Calculated properties

Crystal; Symmetry; Case; Theory; Remark; VBM depth below vacuum [eV]; expt.
rock-salt SrS; Fm-3m, cubic; (001) face, film 9.0 angstroms in thickness; PBEsol; -; 4.5; -
Ca2SbCl; P3m1, trigonal; (11-20) face, film 11.4 angstroms in thickness; LDA; -; 4.2; -
InAl2P2As; Imm2, orthorhombic; (100) face, film 8.0 angstroms in thickness; LDA; -; 5.7; -
clausthalite (PbSe); -; (110) face, film 4.4 angstroms in thickness; HSE06@PBE; -; 5.1; -
Rb2SnO2; P212121, orthorhombic; (100) face, film 5.9 angstroms in thickness; PBE; -; 2.9; -
ordered GeS0.5Se0.5; P21/m, monoclinic; two-dimensional (2D) nanosheet, number of layers: 3; rev-vdW-DF2; -; 4.9; GeS0.5Se0.5 (alloy, Pnma): ionisation energy 5.6 eV (XPS)
W3Te5Se; -; two-dimensional (2D) nanosheet; PBEsol; doubtful; 4.7; -
MgHfN2; I-42d, tetragonal; (110) face, film 6.9 angstroms in thickness; HSE06@PBE; -; 4.6; -
ZrSnS4; P2/m, monoclinic; two-dimensional (2D) nanosheet, thickness 1 layer; optB88-vdW; -; 6.8; -
CdZnTe2; P3m1; (11-20) surface, 6.6 Å film; r2SCAN+D3(BJ); -; 5.7; -
InAlO3; P63/mmc, hexagonal; (10-10) face, film 11.3 angstroms in thickness; HSE06; -; 6.6; -
ordered Al2P0.5Sb0.5Bi; P3m1, trigonal; (11-20) face, film 6.5 angstroms in thickness; PBE; -; 4.7; -
1T-HfS2; -; two-dimensional (2D) nanosheet, number of layers: 2; HSE06@PBE; -; 6.9; -
wurtzite InN; P63mc; (11-20) surface, 5.3 Å film; PBEsol; -; 5.2; -
ZrSn3Se8; P-3m1; sheet, 1 layer; LAK; -; 6.4; -
ordered Hg0.5Zn0.5Se0.5Te0.5; P3m1, trigonal; (11-20) face, film 4.3 angstroms in thickness; PBEsol; -; 5.6; -
wurtzite InSb; P63mc; (11-20) surface, 9.4 Å film; PBE; -; 4.8; InSb (F-43m): ionisation energy 4.77 eV (photothreshold)
3C-SiC; F-43m, cubic; (110) face, H-passivated thin film, t = 13.9 Å; HSE06@PBE; -; 5.7; -
Ge4TeSe3; -; sheet; HSE06; -; 4.6; -
SnS2; -; two-dimensional (2D) nanosheet; HSE06; -; 7.4; -
rock-salt AgBr; -; (001) face, film 5.8 angstroms in thickness; PBE; -; 5.8; AgBr (Fm-3m): ionisation energy 6 eV (p-type)
orthorhombic LaScO3; Pnma; (100) surface, 8.6 Å film; r2SCAN+D3(BJ); -; 5.9; -
Al3P2As; I-4m2, tetragonal; (100) face, film 9.9 angstroms in thickness; PBE; -; 5.5; -
WSSe; P-3m1, trigonal; two-dimensional (2D) nanosheet, number of layers: 2; r2SCAN; -; 4.7; -
BiSbTe3; R3m; sheet, 3 layers; rev-vdW-DF2; doubtful; 5.0; -
ordered MgSn0.5Si0.5N2; I-4, tetragonal; (100) face, film 11.8 angstroms in thickness; HSE06@PBE; -; 5.9; -
GaAlO3; R-3, rhombohedral; (0001) face, film 4.4 angstroms in thickness; PBE; -; 5.9; -
geikielite (MgTiO3); R-3, rhombohedral; (0001) face, film 14.0 angstroms in thickness; r2SCAN; -; 4.5; -
Mg2Si; -; slab cut parallel to the (110) plane, approximately 11 Å thick; SCAN; -; 4.1; -
SnO2; I4/m, tetragonal; (100) face, film 16.2 angstroms in thickness; PBE+D3; -; 7.5; SnO2 (P42/mnm): ionisation energy 8.6 eV
wurtzite ZnS; P63mc; (11-20) surface, 5.8 Å film; PBE; -; 6.2; ZnS (phase not stated): ionisation energy 7.5 eV (photothreshold)
ordered In0.5Ga0.5Sb; P3m1, trigonal; (11-20) face, film 8.9 angstroms in thickness; RPBE; -; 4.7; -